DFT results

Within MACE-MPA-0 (machine-learned potential), monoclinic ScAlNb2O8 (space group Cm, monoclinic) (remark: without LO-TO splitting) is found to have a maximum zone-center phonon frequency (no LO-TO splitting) of 871 1/cm. Within DFT (PBEsol), trigonal ordered Cd0.5Zn0.5O (space group P3m1, trigonal) (with the lattice vectors of MgZnO2) (remark: without LO-TO splitting) is found to have a maximum zone-center phonon frequency (no LO-TO splitting) of 635 1/cm. orthorhombic In2GaN3 (space group Imm2, orthorhombic) was studied in PET-OMAD-S (machine-learned potential) (remark: without LO-TO splitting), where its maximum zone-center phonon frequency (no LO-TO splitting) equals 608 1/cm. Within DFT (PBE), cubic ordered Cd0.75Zn0.25Te (space group P-43m, cubic) (remark: without LO-TO splitting) is found to have a maximum zone-center phonon frequency (no LO-TO splitting) of 154 1/cm. HfZrSe4 (space group P-4m2) (at 3 GPa) was studied in DFT (PBEsol) (remark: without LO-TO splitting), where its maximum zone-center phonon frequency (no LO-TO splitting) equals 240 1/cm. Within PET-OMat-S (machine-learned potential), monoclinic Al2TaCo3 (space group Cm, monoclinic) (remark: without LO-TO splitting) is found to have a maximum zone-center phonon frequency (no LO-TO splitting) of 401 1/cm. rock-salt TiN (space group Fm-3m, cubic) was studied in GFN1-xTB (tight binding) (remark: without LO-TO splitting), where its maximum zone-center phonon frequency (no LO-TO splitting) equals 289 1/cm. Within PET-MAD-S 1.6+D3(BJ) (machine-learned potential), tetragonal Ca2CdSnF8 (space group P4mm, tetragonal) (remark: without LO-TO splitting) is found to have a maximum zone-center phonon frequency (no LO-TO splitting) of 495 1/cm. Within DFT (PBEsol), tetragonal LiGaO2 (space group P41212, tetragonal) (remark: without LO-TO splitting) is found to have a maximum zone-center phonon frequency (no LO-TO splitting) of 725 1/cm. Within DFT (PBEsol), lonsdaleite Si (-1.2% [1-100] uniaxial strain) (remark: without LO-TO splitting) is found to have a maximum zone-center phonon frequency (no LO-TO splitting) of 508 1/cm. As measured, unstrained Si (4-layer polytype, P63/mmc) has a highest zone-centre phonon of 516 cm⁻¹ (powder, Raman at room temperature). Within PET-MAD-S 1.6 (machine-learned potential), cubic Sc3GaC (space group Pm-3m, cubic) (remark: without LO-TO splitting) is found to have a maximum zone-center phonon frequency (no LO-TO splitting) of 510 1/cm. Within DFT (PBEsol), InGaSb2 (space group P3m1) (remark: without LO-TO splitting) is found to have a maximum zone-center phonon frequency (no LO-TO splitting) of 205 1/cm. Within rev-vdW-DF2, CdCl2-type NiI2 (remark: not the ground state; without LO-TO splitting) is found to have a maximum zone-center phonon frequency (no LO-TO splitting) of 161 1/cm. Within MACE-MPA-0 (machine-learned potential), rhombohedral CrMoN2 (space group R-3m, rhombohedral) (remark: not the ground state; doubtful: it relaxed to a cell whose proportions differ from the given one's by over 8%; without LO-TO splitting) is found to have a maximum zone-center phonon frequency (no LO-TO splitting) of 486 1/cm. Within DFT (PBEsol), ScGaN2 (space group P3m1) (on the lattice of InGaN2) (remark: without LO-TO splitting) is found to have a maximum zone-center phonon frequency (no LO-TO splitting) of 587 1/cm. Within WC, B1 GaN (remark: without LO-TO splitting) is found to have a maximum zone-center phonon frequency (no LO-TO splitting) of 250 1/cm. Measurements on GaN (F-43m) find a highest zone-centre phonon of 552 cm⁻¹. Ag3SBr (space group R32) was studied in PET-OMAD-S (machine-learned potential) (remark: without LO-TO splitting), where its maximum zone-center phonon frequency (no LO-TO splitting) equals 296 1/cm. Within DFT (PBEsol), trigonal InGaAlN3 (space group P3m1, trigonal) (remark: without LO-TO splitting) is found to have a maximum zone-center phonon frequency (no LO-TO splitting) of 796 1/cm. Within PBE+D3(BJ), B4N3P (space group Pmm2) (remark: without LO-TO splitting) is found to have a maximum zone-center phonon frequency (no LO-TO splitting) of 1533 1/cm. Within DFT (r2SCAN), tetragonal Th2Ag (space group I4/mcm, tetragonal) (with the lattice vectors of Th2In) (remark: without LO-TO splitting) is found to have a maximum zone-center phonon frequency (no LO-TO splitting) of 117 1/cm. trigonal ZrSiC2 (space group P3m1, trigonal) was studied in SevenNet-0 (machine-learned potential) (remark: without LO-TO splitting), where its maximum zone-center phonon frequency (no LO-TO splitting) equals 811 1/cm. Within r2SCAN+rVV10, Sc5AlN6 (space group P-6m2) (remark: without LO-TO splitting) is found to have a maximum zone-center phonon frequency (no LO-TO splitting) of 795 1/cm. trigonal CaMg2Bi2 (space group P-3m1, trigonal) (+1% [1-100] uniaxial strain) was studied in PBEsol+D3 (remark: without LO-TO splitting), where its maximum zone-center phonon frequency (no LO-TO splitting) equals 236 1/cm. rhombohedral Fe2PI (space group R-3m, rhombohedral) was studied in MACE-MPA-0 (machine-learned potential) (remark: without LO-TO splitting), where its maximum zone-center phonon frequency (no LO-TO splitting) equals 304 1/cm. tetragonal LuNbO4 (space group P-4m2, tetragonal) was studied in DFT (PBE) (remark: without LO-TO splitting), where its maximum zone-center phonon frequency (no LO-TO splitting) equals 621 1/cm. Within PET-OMat-S (machine-learned potential), monoclinic PtPdSi2 (space group Pm, monoclinic) (remark: without LO-TO splitting) is found to have a maximum zone-center phonon frequency (no LO-TO splitting) of 395 1/cm. Within PET-OMat-S (machine-learned potential), monoclinic SnZnSeTe (space group Pm, monoclinic) (remark: without LO-TO splitting) is found to have a maximum zone-center phonon frequency (no LO-TO splitting) of 220 1/cm. monoclinic Co2AgCu (space group P2/m, monoclinic) was studied in EAM (force field) (remark: without LO-TO splitting), where its maximum zone-center phonon frequency (no LO-TO splitting) equals 269 1/cm. Within DFT (PBEsol), Li5SbO (space group F-43m) (on the lattice of Li5BiO) (remark: without LO-TO splitting) is found to have a maximum zone-center phonon frequency (no LO-TO splitting) of 803 1/cm. C40 WSi2 was studied in DFT (r2SCAN) (remark: without LO-TO splitting), where its maximum zone-center phonon frequency (no LO-TO splitting) equals 421 1/cm. When WSi2 (I4/mmm) is measured, the highest zone-centre phonon is 450 cm⁻¹ (film, Raman scattering). Within DFT-LDA, monoclinic CdSnO3 (space group C2/m, monoclinic) (remark: without LO-TO splitting) is found to have a maximum zone-center phonon frequency (no LO-TO splitting) of 705 1/cm. K2PtH4 (space group I4/mmm) was studied in DFT (PBEsol) (remark: without LO-TO splitting), where its maximum zone-center phonon frequency (no LO-TO splitting) equals 2060 1/cm.